antimony [Fm-3m] was studied in SevenNet-0 (machine-learned potential), where its elastic stiffness c11 equals 46.73 GPa, its elastic stiffness c12 equals 54.90 GPa and its elastic stiffness c44 equals 5.05 GPa.
Within r²SCAN, SnSSe [Cc] (-0.8% uniaxial strain along [010]) (remark: doubtful) is found to have a hole conductivity effective mass (directional harmonic mean) of 0.609 m_0.
Experimentally, SiI4 (Pa-3) has a volume of 42.98 Å³/atom (diffraction). Within LDA, SiI4 [P-43m] is found to have a V/N of 40.5 Å³ per atom.
As measured, WN (P-6m2) has a volume of 10.23 Å³/atom (diffraction). tungsten mononitride [C2/m] was studied in GGA-PBE, where its V/N equals 11.2 Å³ per atom.
lithium metaarsenite [R-3m] was studied in LDA, where its hole conductivity effective mass (directional harmonic mean) equals 0.923 m_0.
Within GGA-PBE, PbCdSSe [P63mc] (-0.75% uniaxial strain along [0001]) (remark: without LO-TO splitting) is found to have a top zone-centre optical mode of 208 cm^-1.
Experiment gives InP (F-43m) a Knoop hardness of 4.51 GPa, a longitudinal speed of sound of 5.13 km/s (zincblende, 300 K), a transverse speed of sound of 3.103 km/s (zincblende, 300 K, one of two shear modes) and a Debye temperature of 321 K. cubic indium phosphide [F-43m] was studied in SevenNet-0 (machine-learned potential), where its empirically predicted hardness HV equals 4.688 GPa, its polycrystalline longitudinal sound velocity equals 4.668 km/s, its transverse wave speed cT in a polycrystalline solid equals 2.603 km/s and its Debye temperature from elastic wave velocities equals 289.7 K.
Within SCAN, Ba3S2Se [P-6m2] is found to have a calculated E_gap of 2.46 eV.
W4Se7Te [P3m1] (-1.5% biaxial strain in the (0001) plane) was studied in GGA-PBE, where its hole conductivity effective mass (directional harmonic mean) equals 1.403 m_0.
Experimentally, Na2NiO2 (Cmc21) has a volume of 11.84 Å³/atom (diffraction). Within SevenNet-l3i5 (machine-learned potential), Na2NiO2 [P21/m] is found to have a V/N of 12.4 Å³ per atom.
chromium antimony trisulfide [P3m1] was studied in LDA, where its magnetic moment per atom equals 0.59 μ_B/atom.
Within WC, Fe2Ni [P-3m1] is found to have a near-Fermi-level density of states (DOS, window half-width ≈ 0.2 eV) of 0.996 states/eV per atom, a mean Fermi speed of 2.945 10⁵ m/s, a spin polarization ratio near the Fermi energy of -52.40 % and a max. atomic spin moment ms of 2.527 μ_B.
Within GGA-PBE, Zr4V4W3Re [C2/m] (-2% uniaxial strain along [100]) is found to have a longest Re bond length in the first coordination shell of 2.636 Å and a ⟨ε⊥⟩ of 0.772 %.
Within r²SCAN, a 2D form of MoSSe (-2% biaxial strain in its plane) is found to have a lowest zone-center optical phonon frequency (negative if imaginary) of 137.2 cm^-1.
Co2GaAl [P4/mmm] (+2% biaxial strain in the (110) plane, other dimensions held) was studied in GGA-PBE (remark: without LO-TO splitting), where its top zone-centre optical mode equals 330 cm^-1.
PdPtSbBi [P3m1] was studied in GGA-PBEsol, where its V/N equals 21.4 Å³ per atom.